Computed values

Calculations on orthorhombic strontium plumbate with SCAN yield a formation energy of -1.86 eV per atom. Experiment gives it a formation enthalpy of -949.4 kJ/mol (powder, 298.15 K, isoperibol solution calorimetry in 6M HCl). With optB86b-vdW, we obtain for IrSi3 (iridium trisilicide) (#186) a volume of 15.7 Å³ per atom. Experiment gives IrSi3 (P63mc) a volume of 13.57 Å³/atom (diffraction). With HSE06, we obtain for K2NiF4-type distrontium ruthenate (remark: in its own antiferromagnetic order) a net magnetic moment of 0.00 μB per atom. With revTPSS, we obtain for lacunar spinel GaV4Se8 (#216) a lattice constant a of 10.131 Å. Experiment gives it a = 10.135 Å (diffraction). Calculations on body-centered cubic molybdenum with RPBE yield a bulk modulus of 251 GPa. Measurements on Mo (Im-3m) find a bulk modulus of 259 GPa (polycrystal, 97.3% dense, ultrasonic interferometry with X-ray diffraction to 12 GPa). With optB88-vdW, we obtain for BaSrTi2O6 (BST50) (#225) a volume of 12.5 Å³ per atom. With r2SCAN0, we obtain for ErPdBi (F-43m) a volume of 24.0 Å³ per atom. Calculations on chalcopyrite copper aluminium diselenide with revPBE yield a lattice constant a of 5.698 Å and a lattice constant c of 11.223 Å. When it is measured, a = 5.61, c = 10.92 Å (chalcopyrite, 298 K). Calculations on monticellite (CaMgSiO4) (Pnma) with r2SCAN+D4 yield a bulk modulus of 113 GPa. Experiment gives it a bulk modulus of 113 GPa (monticellite, 300 K). With B3LYP, we obtain for cubic strontium fluoride (#225) an isotropic shear modulus of 33.6 GPa, an isotropic Young's modulus of 86.6 GPa, an isotropic Poisson's ratio of 0.287, an elastic constant C11 of 121 GPa, an elastic constant C12 of 41.3 GPa and an elastic constant C13 of 41.3 GPa. In experiments on it, the shear modulus is 35 GPa (298 K, ultrasonic pulse superposition), the Young's modulus is 88 GPa (298 K), the Poisson's ratio is 0.29, the C11 is 124.8 GPa (298 K, ultrasonic pulse superposition) and the C12 is 43.05 GPa (fluorite, single crystal, 300 K, ultrasonic). With r2SCAN+rVV10, corrected for spin-orbit coupling, we obtain for perovskite KTO a formation energy of -2.98 eV per atom. Experimentally, KTaO3 (Pm-3m) has a formation enthalpy of -1408 kJ/mol (perovskite, powder, calorimetry). Calculations on wurtzite cadmium selenide with PBEsol yield a computed least direct gap of 0.54 eV. Measurements on it find a band gap of 1.7 eV (300 K). With LAK, we obtain for KI (potassium iodide) (#225) a longitudinal speed of sound of 2.80 km/s, a transverse speed of sound of 1.53 km/s and a Debye temperature of 136 K. As measured, it has a longitudinal speed of sound of 2.54 km/s (rock salt, single crystal, 298 K, Hill average of single-crystal constants, ultrasonic pulse), a transverse speed of sound of 1.387 km/s (rock salt, single crystal, 298 K, Hill average of single-crystal constants, ultrasonic pulse) and a Debye temperature of 132 K (cubic). Calculations on Co2VGa (Fm-3m) with rev-vdW-DF2 yield a spin moment of Co of 0.92 μB and a spin moment of V of 0.21 μB. With r2SCANh, we obtain for 413 MAX phase AlTi4N3 an isotropic shear modulus of 168 GPa, an isotropic Young's modulus of 403 GPa, an isotropic Poisson's ratio of 0.196, an elastic constant C11 of 451 GPa, an elastic constant C12 of 115 GPa and an elastic constant C13 of 113 GPa. When AlTi4N3 (P63/mmc) is measured, the shear modulus is 127 GPa (polycrystal, less than 1 vol% TiN), the Young's modulus is 310 GPa (polycrystal, under 1 vol% TiN) and the Poisson's ratio is 0.22 (polycrystal, 295 K, ultrasonic pulse-echo). With r2SCAN+D4, we obtain for Li2B4O7 (LTB) (#110) an isotropic shear modulus of 46.9 GPa, an isotropic Young's modulus of 103 GPa, an isotropic Poisson's ratio of 0.102, an elastic constant C11 of 136 GPa, an elastic constant C12 of -5.2 GPa and an elastic constant C13 of 26.4 GPa. Experimentally, it has a C11 of 135 GPa (tetragonal (4mm), single crystal), a C12 of 3.57 GPa (tetragonal (4mm), single crystal) and a C13 of 31.9 GPa. With r2SCAN+U+rVV10, we obtain for TiOBr (titanium oxybromide) (#59) a spin moment of Ti of 0.68 μB. With BEEF-vdW, we obtain for Ca2Fe2O5 (Pnma) an isotropic shear modulus of 49.6 GPa, an isotropic Young's modulus of 130 GPa, an isotropic Poisson's ratio of 0.312, an elastic constant C11 of 184 GPa, an elastic constant C12 of 83.9 GPa and an elastic constant C13 of 77.5 GPa. Calculations on delta-Y2S3 (P21/m) (on the r2SCAN structure) with CAM-B3LYP yield a computed least direct gap of 5.21 eV. In the lab, Y2S3 (P21/m) shows a band gap of 2.58 eV (monoclinic). Calculations on 2H-tungsten diselenide with BLYP (remark: it relaxed far from the starting structure; the highest polar mode's) yield a TO phonon at Γ of 281 cm⁻¹. With OFR2, we obtain for fcc gold a longitudinal speed of sound of 3.17 km/s, a transverse speed of sound of 1.01 km/s and a Debye temperature of 131 K. When it is measured, the longitudinal speed of sound is 3240 m/s (293 K, hard drawn), the transverse speed of sound is 1200 m/s (293 K, hard-drawn) and the Debye temperature is 162 K (fcc). With r2SCAN, we obtain for B2 YRh (Pm-3m) a lattice constant a of 3.416 Å. Experiment gives YRh (Pm-3m) a = 3.41 Å (CsCl type, 298 K). Calculations on hexagonal magnesium diboride with HSE06 yield a formation energy of -0.12 eV per atom. In experiments on it, the formation enthalpy is -51.5 kJ/mol, or -0.178 eV/atom (calorimetry). With LDA, we obtain for zinc-blende gallium(III) arsenide (#216) a formation energy of -0.32 eV per atom. In the lab, it shows a formation enthalpy of -0.369 eV/atom (298 K).